Sb2Te3 (P21/m) / r2SCAN+D4 / shear modulus: 16 GPa / Young's modulus: 39 GPa; vs lab value: Sb2Te3 (R-3m): shear modulus = 18 GPa (polycrystal, 300 K, resonant ultrasound), Young's modulus = 45 GPa (polycrystal, 300 K, resonant ultrasound)
OSiZr (P4/nmm), (111)-oriented surface / r²SCAN / work function: 3.1 eV
KBa2NiCl3 (P4/mmm) / r2SCAN+rVV10 / formation energy: -1.6 eV per atom
BaLaSb (P4/nmm) / r2SCAN+rVV10 / formation energy: -1.1 eV per atom
AlBaHfLaO$_6$ (F$\bar{4}$3m) / HSEsol / formation energy: -3.5 eV per atom
Cr$_7$N$_{32}$SnTiZn$_{23}$ (Cm), (001)-oriented surface, spin-unpolarized / r²SCAN / surface energy: 1.1 J/m²
scheelite-type lutetium orthoarsenate, ion: H, by: interstitial, directions: 3 / a learned potential (on structures that it relaxed and DFT didn't) / migration barrier for interstitial H in all three directions, by a learned potential: 0.58 eV
LuO$_6$Sc$_2$Y (R$\bar{3}$) / r²SCAN / density: 5.83 g/cm³ / energy above competing phases: 55 meV/atom / cohesive energy: 7.16 eV/atom
double perovskite AlCa$_2$O$_6$Ta, ion: Mn2+, site: Ca / r2SCAN+U, scaled to measurement / energy of Mn²⁺'s emission from r2SCAN+U: 2.03 eV
brownmillerite C2A / r²SCAN / shear modulus: 85 GPa / Young's modulus: 217 GPa
Sr2AgP (R-3m) / r²SCAN / formation energy: -0.8 eV per atom
Ge$_2$MoN$_4$ (P2$_1$/m) / HSE06 / computed least direct gap: 1.46 eV / computed band gap with spin-orbit coupling: 1.21 eV